DFT results

In3Al2AsSb4 in C2, (100) surface, 19.8 Å film
functional: HISS
CBM depth below vacuum: 3.8 eV

calcium peroxide in #33, (010) surface, 3.6 Å film
functional: GGA-PBEsol
surface energy: 1.0 J/m2

CoTi₂S₄ in #12
functional: HSE
DOS within ~0.2 eV of EF: 0.464 states/eV per atom

TaNbAgF12 in P1
functional: r²SCAN+D3(BJ)
D_calc: 4.804 g/cm3
average nearest-neighbor distance: 1.922 Å
a: 4.988 Å
lattice parameter b: 5.439 Å
c: 8.832 Å
average distance between Ta and its 6 nearest neighbours: 1.921 Å

UCu₂Ge₂ in #139, substitutional Hf impurity at the U site (Hf_U), 1 in 5
functional: r²SCAN
DOS within ~0.4 eV of EF: 0.464 states/eV per atom
degree of spin polarisation around EF: 51.42 %
total spin magnetic moment of the cell: 11.24 μB
maximum local spin moment: 2.516 μB

Hf₂SnS₅Se in #8, 2D sheet, 1 layer
functional: LDA
CBM depth below vacuum: 5.7 eV

Zr₆PtPd in #200, substitutional Hf impurity at the Zr site (Hf_Zr), 1 in 24
functional: r²SCAN+SOC
DOS within ~0.4 eV of EF: 1.051 states/eV per atom

ilmenite magnesium titanate, substitutional Mo impurity at the Ti site (Mo_Ti), 1 in 8
functional: r²SCAN
remark: doubtful: the result may have an error that comes from the set-up or the analysis
maximum local spin moment: 1.133 μB

MgLa3Ce3Sn in P-4m2
functional: MS0
magnetization M: 0.6 Bohr magnetons per atom

SrSn2Se3 in Pmc21
functional: GGA-PBEsol
E_f: -0.9 eV/atom

TaNbP2 in Pm
functional: LDA
DOS within ~0.4 eV of EF: 0.495 states/eV per atom

ordered BaZr₀.₅Ti₀.₅O₃ in #99, neutral missing Ba atom (v_Ba), 30-atom cell
functional: HSE
theoretical largest energy gap near the Fermi level: 3.068 eV
theoretical energy of the lowest unoccupied state relative to the highest occupied state: 0.000 eV
total spin magnetic moment of the cell: 2 μB
maximum local spin moment: 0.326 μB
experimental value: undoped BaZr0.5Ti0.5O3 (alloy, Pm-3m): band gap 3.3 eV (diffuse reflectance)

K₂Mg₂Si₂O₇ in #162
functional: HSE
a: 5.091 Å
c: 6.588 Å
D_calc: 3.312 g/cm3
average nearest-neighbor distance: 1.881 Å
shortest interatomic distance: 1.627 Å

ordered KHf₀.₇₅Ti₀.₂₅S₂ in #166
functional: MS0
theoretical band-gap energy: 0.0 eV

Ti₄TaV₃N₄ in #107
functional: GGA-PBEsol
volume: 11 Å³/atom

Ti2VSn in P4/mmm, (110) surface, 4.7 Å film
functional: LDA
magnetization M: 0.5 Bohr magnetons per atom